cubic perovskite TiBaO3, -3.6% strain applied along the [110] axis
functional: LDA
mean atomic volume: 12.0 Å³/atom
lab value: unstrained TiBaO3 (Pm-3m): volume = 13.14 Å³/atom (298 K, diffraction)

2H-SiC [No. 186], hexagonal wurtzite as starting point
functional: revTPSS
remark: doubtful: it includes the strain energy of another functional's geometry
heat of formation: -0.36 eV atom⁻¹
lab value: SiC (phase not stated): formation enthalpy = -65.3 kJ/mol (298 K, marked uncertain)

GaAgO2 [No. 123]
functional: PBE+D3(BJ)
elastic stiffness c33: 104.6 GPa
elastic stiffness c44: 1.88 GPa
Poisson's ratio from the Hill-averaged bulk and shear moduli: 0.400

Sn2Cu2La [No. 129], +3% strain applied along the [001] axis
functional: r²SCAN
cell length a: 4.448 angstrom
lattice parameter c: 10.96 angstrom
density: 7.710 g/cm³
average nearest-neighbor distance: 2.773 angstrom
min. La–1NN distance: 3.381 angstrom
maximum first-shell La–neighbour separation r_max: 3.620 angstrom
lab value: unstrained Sn2Cu2La (P4/nmm): a = 4.464, c = 10.509 Å (diffraction)

NaCrTeS4 [P2/m]
functional: GGA-PBEsol
hole effective mass mh* harmonically averaged over directions: 1.410 m_0
highest spin magnetic moment among all atomic sites: 2.854 Bohr magnetons

In2Ga3AlAs6 [Cm], +1% uniaxial strain along [100]
functional: PET-OMat-S (machine-learned potential)
mean atomic volume: 25.8 Å³/atom

H2SeO4 [No. 19], +0.5% strain applied along the [010] axis
functional: HSE06@PBE
calculated direct band gap: 5.726 eV

NiMgO2 [No. 156]
functional: revPBE
highest spin magnetic moment among all atomic sites: 1.611 Bohr magnetons

BiMn2I [No. 156]
functional: GGA-PBE
remark: doubtful
conduction-band effective mass: 0.44 m_0

VMo2N3 [No. 174]
functional: PET-OMat-S (machine-learned potential)
arithmetic mean of the Voigt and Reuss shear moduli: 90.74 GPa
VRH-averaged elastic modulus E: 246.6 GPa
elastic stiffness c11: 397.5 GPa
elastic stiffness c12: 272.2 GPa
elastic stiffness c13: 176.9 GPa
elastic stiffness c33: 583.2 GPa

YGe2SbTe5 [P3m1]
functional: GGA-PBEsol
calculated direct band gap: 0.526 eV

Mo3WO8 [No. 148]
functional: MACE-MPA-0 (machine-learned potential)
remark: without LO-TO splitting
top zone-centre optical mode: 623 cm⁻¹

In3Sc4N7 [No. 12], -1% strain applied along the [010] axis
functional: GGA-PBE
conduction-band effective mass: 0.91 m_0

NaLiTa2O6 [Pmm2]
functional: r2SCAN+rVV10
remark: doubtful: it includes the strain energy of another functional's geometry
heat of formation: -2.93 eV atom⁻¹

Zn3HgS4 [No. 6], (010) in-plane biaxial strain of +3%, no out-of-plane cell relaxation
functional: r²SCAN
minimum optical phonon frequency ω_min at the Γ point (imaginary modes negative): 35.07 cm⁻¹

BiAuTe2 [No. 156]
functional: GGA-PBEsol
cell length a: 4.581 angstrom
lattice parameter c: 7.805 angstrom
density: 7.739 g/cm³
average nearest-neighbor distance: 2.802 angstrom

LuYSi2O7 [No. 5]
functional: GGA-PBEsol
conduction-band effective mass: 0.48 m_0

CsO [No. 71], +2% strain applied along the [001] axis
functional: HSE06@PBE
calculated direct band gap: 3.476 eV

Nb2Ba4O9 [No. 164]
functional: r²SCAN
remark: doubtful
hole effective mass mh* harmonically averaged over directions: 2.255 m_0

ZnPtZr4 [No. 12], +2% strain applied along the [100] axis
functional: PET-OMat-S (machine-learned potential)
mean atomic volume: 20.4 Å³/atom

Ni4GeSi3 [No. 146]
functional: PET-OMat-S (machine-learned potential)
arithmetic mean of the Voigt and Reuss shear moduli: 34.87 GPa
VRH-averaged elastic modulus E: 97.65 GPa
elastic stiffness c11: 230.8 GPa
elastic stiffness c12: 130.9 GPa
elastic stiffness c13: 136.2 GPa
elastic stiffness c33: 201.9 GPa

LiAg5F6 [No. 164]
functional: PW91
remark: doubtful
density of states within about 0.4 eV of the Fermi energy: 0.076 states/eV per atom

W2S3Se [No. 156]
functional: GGA-PBE
remark: doubtful: it includes the strain energy of another functional's geometry
heat of formation: -0.74 eV atom⁻¹

Co9NbTa2 [No. 164], under an applied pressure of 2.5 GPa
functional: revTPSS
density of states within about 0.4 eV of the Fermi energy: 0.918 states/eV per atom

InGaPSb [Pmm2]
functional: GGA-PBEsol
minimum optical phonon frequency ω_min at the Γ point (imaginary modes negative): 50.70 cm⁻¹

Ge7Si [No. 38], +4.5% [001]/[100] shear strain
functional: GFN1-xTB (tight binding)
remark: without LO-TO splitting
top zone-centre optical mode: 321 cm⁻¹

IrTiO4 [No. 65], +5.4% [010]/[100] shear strain
functional: PW91
density of states within about 0.2 eV of the Fermi energy: 0.396 states/eV per atom
strain energy: 3.130 meV per atom
shear component of the stress tensor: 1.814 GPa

TiO2 [No. 227], (110)-plane biaxial strain: -1.5%
functional: PET-OMAD-S (machine-learned potential)
mean atomic volume: 23.8 Å³/atom
lab value: unstrained TiO2 (P42/mnm): volume = 10.41 Å³/atom (diffraction)

PtW [No. 123], -4.5% strain applied along the [110] axis
functional: GGA-PBE
minimum optical phonon frequency ω_min at the Γ point (imaginary modes negative): 83.04 cm⁻¹

SnSi2C3 [No. 8], (001)-plane biaxial strain: +0.75%
functional: r²SCAN
conduction-band effective mass: 0.31 m_0

ReMnS4 [No. 10]
functional: GGA-PBE
magnetic moment per atom: 0.14 μB/atom

ZrSi5N8 [No. 82], -1.6% strain applied along the [100] axis
functional: HSE06@PBE
calculated E_gap: 4.35 eV